DFT results

Q: What does DFT-PBEsol give for PtCu3 (P-6m2)?
A: The formation energy per atom is -0.04 eV per atom.
In experiments on PtCu3 (Pm-3m), the formation enthalpy is -43.2 kJ/mol.

Q: What does DFT-PBEsol give for NaAsCO (#160)?
A: The density is 1.755 g cm⁻³, the mean distance to the closest neighbouring atom is 1.768 angstrom, the lattice parameter a is 5.061 angstrom and the average distance from the As site to its first coordination shell is 1.771 angstrom.

Q: What does DFT-r2SCAN give for AlB2-type MgB2 (P6/mmm) (remark: without LO-TO splitting)?
A: The top zone-centre optical mode is 708 cm-1.

Task: estimate the PET-OMAD-S (machine-learned potential) result for intermetallic NaZn3 (#221).
Answer: mean atomic volume 16.8 Å3/atom

Task: estimate the DFT-PBEsol result for zinc-blende BeSe (F-43m).
Answer: density 4.298 g cm⁻³, mean distance to the closest neighbouring atom 2.227 angstrom, lattice parameter a 5.142 angstrom and ⟨d⟩ from the Be site to its 4 NNs 2.227 angstrom
In the lab, it shows a density of 4.315 g/cm³ (sphalerite) and a = 5.14 Å (cF8).

Task: estimate the DFT-PBEsol result for rock-salt CaSe.
Answer: Poisson's ratio νH in the Hill approximation 0.228, polycrystalline P-wave velocity 5.021 km s⁻¹, speed of sound (shear waves, polycrystal) 2.982 km s⁻¹ and θD^el 334.6 K

Q: What does WC give for ZnO (F-43m)?
A: The calculated direct band gap is 0.598 eV.
Experiment gives ZnO (F-43m) a band gap of 3.27 eV (zinc blende).

Q: What does DFT-PBEsol give for antifluorite Na2O (ε = -3% along [001], all other strain components zero)?
A: The mean distance to the closest neighbouring atom is 2.375 angstrom, the shortest Na nearest-neighbour distance is 2.375 angstrom and the first-shell Na bond distance (max.) is 2.375 angstrom.

Task: estimate the DFT-PBE result for LaYO3 (P3m1) (at 3 GPa).
Answer: harmonic average of the effective mass of holes over crystal directions 1.107 m_0

Task: estimate the DFT-PBEsol result for MoTaCN (#123) (remark: without LO-TO splitting).
Answer: top zone-centre optical mode 504 cm-1

Task: estimate the DFT-r2SCAN result for Hf2ZrCN2 (#164).
Answer: K0 264 GPa

Q: What does DFT-r2SCAN give for intermetallic W5Nb3 (#155)?
A: The softest optical mode frequency at q = 0 (negative if unstable) is 107.6 cm-1.

Task: estimate the DFT-r2SCAN result for the lanthanum silver antimonide LaAgSb2 (#129) (remark: doubtful).
Answer: density of states within about 0.2 eV of the Fermi energy 0.235 states/eV per atom

Task: estimate the PBE+D3(BJ) result for wurtzite CuCl (#186).
Answer: effective mass of electrons 0.20 m_0
In the lab, CuCl (cubic (Td), F-43m) shows an electron mass of 0.4 m_e (single crystal).

Task: estimate the DFT-PBEsol result for Al3PSb2 (P3m1).
Answer: θD^el 326.2 K

Q: What does PET-OMAD-S (machine-learned potential) give for hexagonal La2O2S?
A: The elastic stiffness coefficient c44 is 35.14 GPa, the Poisson's ratio νH in the Hill approximation is 0.307, the polycrystalline P-wave velocity is 5.080 km s⁻¹, the speed of sound (shear waves, polycrystal) is 2.683 km s⁻¹ and the θD^el is 331.2 K.

Task: estimate the DFT-PBEsol result for the hafnium tungsten carbide HfWC (#156).
Answer: elastic stiffness coefficient c13 141.0 GPa, elastic stiffness coefficient c33 470.5 GPa, elastic stiffness coefficient c44 103.7 GPa, polarization-averaged intraband plasma energy 1.613 eV, ωp (basal plane) 1.577 eV and Drude plasma energy ħω_p along the c axis 1.684 eV

Q: What does DFT-PBEsol give for ordered ScSe0.75S0.25 (#221)?
A: The mean atomic volume is 19.0 Å3/atom.

Q: What does DFT-PBEsol give for ordered Ti0.75Zr0.25N (#187)?
A: The electrical resistivity at 300 K is 20.2 micro-ohm cm.

Q: What does DFT-PBEsol give for Zr2VN3 (P-3m1) (remark: doubtful)?
A: The calculated energy band gap is 0.00 eV.

Q: What does DFT-PBEsol give for BeTe (F-43m) (+3.6% biaxial strain in the (110) plane)?
A: The mean atomic volume is 23.3 Å3/atom.

Task: estimate the DFT-PBEsol result for ordered LaAs0.75P0.25 (#221).
Answer: speed of sound (shear waves, polycrystal) 2.672 km s⁻¹ and θD^el 290.8 K

Task: estimate the PET-OMAD-S (machine-learned potential) result for 8H-SiC (initial space group P63mc, form 2).
Answer: mean atomic volume 10.3 Å3/atom
Measurements on it find a volume of 10.34 Å³/atom (8-layer polytype, diffraction).

Q: What does PET-OMAD-S+D3(BJ) (machine-learned potential) give for wurtzite ZnTe (#186) ([0001] axis strained uniaxially by +0.8%)?
A: The E(ε) − E(0) is 0.479 meV/atom and the σ (uniaxial, tension positive) is 0.711 GPa.

Task: estimate the DFT-PBEsol result for the potassium palladium bromide K2PdBr4 (#123) (remark: without LO-TO splitting).
Answer: top zone-centre optical mode 258 cm-1
When it is measured, the highest zone-centre phonon is 254 cm⁻¹ (powder, far-infrared spectrum).

Task: estimate the PBE+D3 result for CdAs2 (I4122) (-2.4% biaxial strain in the (001) plane, other dimensions held).
Answer: E(ε) − E(0) 7.952 meV/atom and mean in-plane stress (negative in compression) -2.204 GPa

Q: What does PBEsol on HSE06 bands+SOC give for B3N2As (#119)?
A: The directionally averaged electron mobility at room temperature is 523.7 cm²/(V s), the μe,ab (300 K) is 700.7 cm²/(V s), the electron mobility along the c axis at room temperature is 169.7 cm²/(V s), the orientation-averaged mobility of holes at room temperature is 82.23 cm²/(V s), the μh,ab (300 K) is 121.2 cm²/(V s) and the out-of-plane (c-axis) hole mobility at room temperature is 4.363 cm²/(V s).

Q: What does DFT-r2SCAN give for cristobalite-type BAsO4 (I-4)?
A: The lattice parameter a is 4.496 angstrom, the cell parameter along the c axis is 6.824 angstrom, the density is 3.606 g cm⁻³, the mean distance to the closest neighbouring atom is 1.508 angstrom, the shortest B nearest-neighbour distance is 1.471 angstrom and the first-shell B bond distance (max.) is 1.471 angstrom.
As measured, it has a = 4.467, c = 6.79 Å (tetragonal) and a density of 3.64 g/cm³.

Task: estimate the DFT-PBEsol result for intermetallic Pt2CuAl (#156).
Answer: softest optical mode frequency at q = 0 (negative if unstable) 54.06 cm-1, phonon contribution to the basal-plane electrical resistivity at room temperature 4.956 micro-ohm cm, phonon resistivity ρph parallel to c at room temperature 16.92 micro-ohm cm, electron-phonon interaction constant lambda 0.162 and mean free path of electrons at room temperature 20.08 nm

Q: What does WC give for rock-salt CdTe (#225)?
A: The density of states within about 0.2 eV of the Fermi energy is 0.439 states/eV per atom and the mean magnitude of the group velocity on the Fermi surface is 5.797 10⁵ m/s.

Task: estimate the RPBE result for W3Ta (P42/mmc).
Answer: density of states within about 0.2 eV of the Fermi energy 0.642 states/eV per atom

Task: estimate the DFT-r2SCAN result for the magnesium lead sulfide Mg3PbS4 (#221).
Answer: formation energy per atom -1.26 eV per atom